Calculated properties

We ran DFT-PBEsol on Pb3SnS4 (space group Pm-3m) and found that its lattice constant a is 5.867 Å, its density is 7.142 g/cm³ and its mean distance to the nearest neighbour is 2.933 Å. When monoclinic Sr5N2Se2 (space group C2/m) ((001)-plane biaxial strain: +1.5%) is calculated with hybrid DFT (HSE06), the lattice constant a is 14.44 Å, the lattice constant b is 5.109 Å, the lattice constant c is 8.133 Å, the density is 4.264 g/cm³, the mean distance to the nearest neighbour is 2.696 Å and the shortest distance from Se to its first shell of neighbours is 3.083 Å. When rhombohedral Al2Ga2B3As7 (space group R3m) is calculated with hybrid DFT (HSE06), the lattice constant a is 3.734 Å, the lattice constant c is 65.17 Å, the density is 4.750 g/cm³, the mean distance to the nearest neighbour is 2.228 Å, the shortest distance from As to its first shell of neighbours is 2.065 Å and the longest distance from As to its first shell of neighbours is 2.465 Å. We ran DFT-PBEsol on rhombohedral Pd3Co (space group R-3m) (at a pressure of 15 GPa) and found that its lattice constant a is 2.643 Å, its lattice constant c is 25.52 Å, its density is 12.21 g/cm³, its mean distance to the nearest neighbour is 2.550 Å, its shortest distance from Co to its first shell of neighbours is 2.519 Å and its longest distance from Co to its first shell of neighbours is 2.643 Å. When a nanosheet of PbFI is calculated with hybrid DFT (HSE06), the lattice constant a is 4.194 Å, the mean distance to the nearest neighbour is 2.834 Å and the height between the outermost atoms is 6.180 Å. We ran PBE+U on triclinic TlCo2O3 (space group P-1) and found that its lattice constant a is 6.091 Å, its lattice constant b is 6.091 Å and its lattice constant c is 8.385 Å. When hcp Al (-1.6% uniaxial deformation along [0001]) is calculated with DFT (r2SCAN) (remark: doubtful: the k-mesh, or the interpolation on it, may be too coarse), the lattice constant a is 2.826 Å, the mean distance to the nearest neighbour is 2.803 Å, the shortest distance from Al to its first shell of neighbours is 2.803 Å, the longest distance from Al to its first shell of neighbours is 2.826 Å and the mean transverse strain is 0.184 %. When hexagonal AlGaPd2Mg4 (space group P-6m2) is calculated with DFT (r2SCAN), the lattice constant a is 4.384 Å, the lattice constant c is 8.598 Å, the density is 4.719 g/cm³ and the mean distance to the nearest neighbour is 2.694 Å. When tetragonal Ga2Co5Fe (space group I4/mmm) is calculated with DFT-PBEsol, the lattice constant a is 3.969 Å, the lattice constant c is 11.31 Å, the density is 9.135 g/cm³ and the mean distance to the nearest neighbour is 2.423 Å. We ran DFT (r2SCAN) on RhPt5 (space group P4/mmm) and found that its lattice constant a is 2.768 Å, its lattice constant c is 11.80 Å, its density is 19.80 g/cm³, its mean distance to the nearest neighbour is 2.746 Å, its shortest distance from Pt to its first shell of neighbours is 2.723 Å and its longest distance from Pt to its first shell of neighbours is 2.802 Å. When orthorhombic Mg6Ba2Si2Ge (space group Amm2) is calculated with DFT (r2SCAN), the lattice constant a is 4.609 Å, the lattice constant b is 14.66 Å, the lattice constant c is 8.465 Å, the density is 3.190 g/cm³ and the mean distance to the nearest neighbour is 2.873 Å. When orthorhombic MoTa2W6Nb3 (space group Immm) (at a pressure of 4.5 GPa) is calculated with DFT (r2SCAN), the lattice constant a is 4.518 Å, the lattice constant b is 9.042 Å, the lattice constant c is 9.576 Å, the density is 15.62 g/cm³, the mean distance to the nearest neighbour is 2.754 Å and the shortest distance from Nb to its first shell of neighbours is 2.746 Å. We ran DFT (r2SCAN) on orthorhombic Ce2N2Cl5 (space group Cmmm) (at a pressure of 4 GPa) and found that its lattice constant a is 8.175 Å, its lattice constant b is 13.37 Å, its lattice constant c is 3.964 Å, its density is 3.722 g/cm³, its mean distance to the nearest neighbour is 2.414 Å and its shortest distance from Ce to its first shell of neighbours is 1.982 Å. When MgPb4SSe4 (space group I4/m) is calculated with DFT (r2SCAN), the lattice constant a is 9.468 Å, the lattice constant c is 6.095 Å, the density is 7.300 g/cm³ and the mean distance to the nearest neighbour is 2.824 Å. When tetragonal Fe5ZrMn4 (space group P4/mmm) (at a pressure of 6 GPa) is calculated with DFT (r2SCAN), the lattice constant a is 2.853 Å, the lattice constant c is 15.09 Å, the density is 7.978 g/cm³, the mean distance to the nearest neighbour is 2.465 Å and the mean distance from the Mn site to its 8 nearest neighbours is 2.456 Å. We ran hybrid DFT (HSE06) on triclinic Ga4Cu2S6IBr (space group P1) and found that its lattice constant a is 6.599 Å, its lattice constant b is 7.434 Å, its lattice constant c is 7.712 Å, its density is 4.255 g/cm³, its mean distance to the nearest neighbour is 2.305 Å and its shortest distance from Ga to its first shell of neighbours is 2.270 Å. When SrIr2O6 (space group P-31m) is calculated with DFT (r2SCAN), the lattice constant a is 5.305 Å, the lattice constant c is 5.200 Å, the density is 7.442 g/cm³, the mean distance to the nearest neighbour is 2.030 Å, the shortest distance from O to its first shell of neighbours is 1.967 Å and the longest distance from O to its first shell of neighbours is 1.967 Å. When orthorhombic ordered Hf0.25Ti0.75Ge (space group Pmmm) is calculated with DFT (r2SCAN), the lattice constant a is 3.753 Å, the lattice constant b is 4.770 Å, the lattice constant c is 7.467 Å, the density is 7.610 g/cm³, the mean distance to the nearest neighbour is 2.632 Å and the shortest distance from Ti to its first shell of neighbours is 2.598 Å. We ran DFT-PBEsol on tetragonal Ni2Rh4Ti2B (space group I4/mmm) and found that its lattice constant a is 5.515 Å, its lattice constant c is 7.361 Å, its density is 9.427 g/cm³ and its mean distance to the nearest neighbour is 2.130 Å. When tetragonal AlFeCo (space group I4mm) is calculated with DFT-PBEsol, the lattice constant a is 2.791 Å, the lattice constant c is 8.771 Å, the density is 6.889 g/cm³ and the mean distance to the nearest neighbour is 2.420 Å. We ran r2SCAN+D3(BJ) on rhombohedral Pt2S3 (space group R-3m) (at a pressure of 4.5 GPa) and found that its lattice constant a is 3.550 Å, its lattice constant c is 45.67 Å, its density is 9.720 g/cm³, its mean distance to the nearest neighbour is 2.343 Å, its shortest distance from S to its first shell of neighbours is 2.295 Å and its longest distance from S to its first shell of neighbours is 2.382 Å. When orthorhombic AgNi (space group Pmma) (spin-restricted) is calculated with DFT-PBEsol, the lattice constant a is 4.361 Å, the lattice constant b is 2.679 Å, the lattice constant c is 4.617 Å, the density is 10.26 g/cm³ and the mean distance to the nearest neighbour is 2.597 Å. We ran HSE06+D3 on orthorhombic CBr2Se4 (space group Pna21) and found that its lattice constant a is 21.27 Å, its lattice constant b is 4.429 Å, its lattice constant c is 8.565 Å, its density is 4.014 g/cm³, its mean distance to the nearest neighbour is 2.114 Å and its shortest distance from C to its first shell of neighbours is 1.828 Å. As measured, it has a = 21.169, b = 4.176, c = 8.496 Å (diffraction, on the paper's own axes). We ran DFT-PBEsol on LiLa2NbO6 (space group R3) and found that its lattice constant a is 5.657 Å, its lattice constant c is 13.40 Å, its density is 6.350 g/cm³ and its mean distance to the nearest neighbour is 2.062 Å.